DFT results

Pb3O4 [Pbam] (-0.5% biaxial strain in the (001) plane) was studied in r2SCAN, where its computed smallest direct gap equals 1.910 eV.
CsGeH [P21/m] was studied in WC, where its computed smallest direct gap equals 0.868 eV.
In3GaTeSe2S [P2/m] (+1.5% shear strain between [100] and [010]) was studied in M06-SX, where its computed smallest direct gap equals 1.331 eV.
Within GW (G0W0 from HSE06), PbZrN2 [R-3m] is found to have a computed smallest direct gap of 1.704 eV.
Within N12, PdTeO3 [P21/m] (-1% equibiaxial strain in (001)) is found to have a computed smallest direct gap of 0.745 eV.
C4H6 [C2/m] was studied in LDA, where its computed smallest direct gap equals 4.802 eV.
zinc aluminate spinel ([110] axis strained by +1%, remaining dimensions unchanged) was studied in HSE06, where its computed smallest direct gap equals 5.825 eV, its energy relative to the unstrained cell equals 0.944 meV/atom and its uniaxial stress, positive in tension equals 3.749 GPa.
monoclinic copper germanium sulfide [Cc] (+3.38% [001]/[010] shear strain) was studied in r2SCAN0, where its computed smallest direct gap equals 2.248 eV. When unstrained Cu2GeS3 (Cc) is measured, the band gap is 1.59 eV (exciton photoluminescence).
Within r2SCAN+D3(BJ), Hf2TiSe6 [C2/m] (-1% uniaxial strain along [010]) is found to have a computed smallest direct gap of 0.184 eV.
C3H6N8 [P-1] was studied in DSH, where its computed smallest direct gap equals 7.038 eV.
Rb2SnBr2I2 [I4/mmm] was studied in PBEsol, where its computed smallest direct gap equals 0.910 eV.
Cd2Zn2Se3Te [C2] (+1% equibiaxial strain in (001)) was studied in LDA, where its computed smallest direct gap equals 0.402 eV.
Within evGW0@r2SCAN, NaLiV2Se3S [C2/m] is found to have a computed smallest direct gap of 1.075 eV.
C7H8O2Te [P-1] (at 1 GPa) was studied in rVV10, where its computed smallest direct gap equals 1.720 eV.
Cs4Mg2Cd2Sb3As [Fmm2] (under an applied pressure of 0.5 GPa) was studied in HSE06, where its computed smallest direct gap equals 0.949 eV.
Within HSE12s, silver aluminium sulfide [Pna21] ([001] axis strained uniaxially by -1.5%) is found to have a computed smallest direct gap of 3.546 eV, an energy relative to the unstrained cell of 1.316 meV/atom and a uniaxial stress, positive in tension of -1.286 GPa. In the lab, unstrained AgAlS2 (I-42d) shows a band gap of 3.13 eV (single crystal, room-temperature gap).
SrCaMgPAs [Cmc21] (+3.6% equibiaxial strain in (100)) was studied in DD-PBE0, where its computed smallest direct gap equals 1.755 eV.
Within HSEsol, C3S8 [P-1] is found to have a computed smallest direct gap of 2.684 eV and a hole mass (harmonic mean over directions) of 1.818 m_e.
Within HSE06, ordered Ti0.5Zr0.5O2 [C2/m] ([001] axis strained uniaxially by -3%) is found to have a computed smallest direct gap of 4.876 eV and a median energy of the optical transitions of 8.844 eV. In experiments on unstrained Ti0.5Zr0.5O2 (alloy, Pbcn), the band gap is 3.65 eV (diffuse reflectance at room temperature).
SrSe2 [Pnnm] was studied in CAM-B3LYP, where its computed smallest direct gap equals 5.448 eV.
Within HSE12, brannerite-type zinc metavanadate ([001] axis strained uniaxially by -1%) is found to have a computed smallest direct gap of 4.101 eV. In the lab, unstrained ZnV2O6 (C2/m) shows a smallest direct gap of 2.6 eV (powder, diffuse reflectance).
C6H8Br2N2Ni [P2/c] was studied in HSE06, where its computed smallest direct gap equals 3.635 eV.
Lu2Si2O7 [C2/m] (+2.25% shear strain between [001] and [010]) was studied in r2SCAN+rVV10+SOC, where its computed smallest direct gap equals 5.120 eV. In experiments on unstrained Lu2Si2O7 (C2/m), the optical gap is 7.15 eV (10 K, exciton peak in synchrotron VUV luminescence excitation).
Within rSCAN, Pb4Zn4Se7Te [P3m1] (cell parameters taken from Cd4Zn4Se7Te) is found to have a computed smallest direct gap of 0.658 eV.
BaSrCa4P2Bi2 [I4mm] was studied in r2SCAN, where its computed smallest direct gap equals 1.567 eV.
Cd2ZnSSe2 [Cmc21] ([100] axis strained uniaxially by +1.2%) was studied in mBJ, where its computed smallest direct gap equals 2.391 eV.
Within HSE06, Mg4Sn3GeAs8 [P1] is found to have a computed smallest direct gap of 1.399 eV.
SnGa4S7 [Pc] (+1% equibiaxial strain in (001)) was studied in r2SCAN, where its computed smallest direct gap equals 2.767 eV. Experiment gives unstrained SnGa4S7 (monoclinic, Pc) a band gap of 3.1 eV.
Sr3As2 [P-3m1] was studied in HSE06, where its computed smallest direct gap equals 1.393 eV and its hole mass (harmonic mean over directions) equals 0.325 m_e.
Ca2AsI [P3m1] was studied in AM05, where its computed smallest direct gap equals 2.125 eV.
Within HSE03, LiAgAl2Se4 [I-42m] is found to have a computed smallest direct gap of 2.392 eV.
Within HSE06+D3(BJ), SbNSe [P21/c] is found to have a computed smallest direct gap of 1.700 eV.